| formula | space group | system | lab value | method | volume [Å³/atom] |
|---|---|---|---|---|---|
| Ge2S3Se4Zn3 | #20 | - | - | DFT-r2SCAN | 24 |
| C2Hg4N2Zr5 | #164 | - | - | DFT-r2SCAN | 16 |
| Cu2Nb3Tl2 | #139 | - | - | DFT-r2SCAN | 19 |
| Ge2SiSn | #122 | - | - | DFT-r2SCAN | 25 |
| K4SSe | #123 | - | - | DFT-HSE06 | 36 |
| In2MgS4 | #74 | - | In2MgS4 (Fd-3m): volume = 21.80 Å³/atom (diffraction) | r2SCAN+rVV10 | 22 |
| Al2H9Li3 | #176 | - | - | r2SCAN+rVV10 | 13 |
| CuMg15O16 | #139 | - | - | r2SCAN+U | 9 |
| MnOs2 | #10 | - | - | DFT-r2SCAN | 14 |
| La2O7Sn2 pyrochlore | - | - | - | r2SCAN+rVV10 | 14 |
| Zr12Sn2RuTaO32 | I-42m | - | - | DFT-r2SCAN | 11 |
| Ge2In3Te6 | #166 | spin-unpolarized | - | r2SCAN+rVV10 | 29 |
| Al3P35Sr18Zn34 | #156 | - | - | LAK | 21 |
| CsIn14Ni12Rb | #164 | - | - | r2SCAN+rVV10 | 20 |
| O9Si4Sr | #57 | - | - | DFT-r2SCAN | 14 |
| FeGeW | #216 | - | - | DFT-r2SCAN | 15 |
| Ca2FeGaO6 | #14 | - | - | r2SCAN+U | 11 |
| KPt2Sn | Pmmn | - | - | DFT-r2SCAN | 25 |
| Ru2TiGe | P63/mmc | - | - | DFT-HSE06 | 15 |
| CuLiRu2 | #164 | - | - | r2SCAN+rVV10 | 14 |
| GeH2Si4 | #63 | - | - | r2SCAN+D4 | 18 |
| Ca2MnO4 | #55 | - | - | DFT-HSE06 | 12 |
| AlBiPd2 | #129 | - | - | DFT-r2SCAN | 19 |
| HfO2 | #60 | - | HfO2 (P21/c): volume = 11.53 Å³/atom (diffraction) | DFT-HSE06 | 12 |
| AlReSiW | #129 | - | - | DFT-r2SCAN | 14 |
| BeCo23O24 | #8 | - | - | r2SCAN+U | 10 |
| CaTi4Mo4Sn3B12 | P-3m1 | - | - | DFT-PBEsol | 12 |
| CaHf2N4Zr | #166 | - | - | DFT-r2SCAN | 12 |
| CdLiNaSiTe4 | #82 | - | - | HSE06+D3 | 30 |
| Bi4I22Sb3Tl | #2 | - | - | DFT-r2SCAN | 46 |
| AsFe3O12V2 | #63 | - | - | r2SCAN+U | 12 |
| N3V3YZr2 | #25 | - | - | DFT-r2SCAN | 14 |